Mg3La3Cu3As2P4 (space group Cm) by PBE0 => theoretical band gap 1.7 eV
Ga2SeTe2 (space group Cc), (010) surface, 10.5 Å film by HISS => theoretical band gap 1.7 eV; vs experiment: bulk Ga2SeTe2 (defect zincblende with ordered vacancy planes, F-43m): band gap 1.22 eV (optical transmission and reflectance)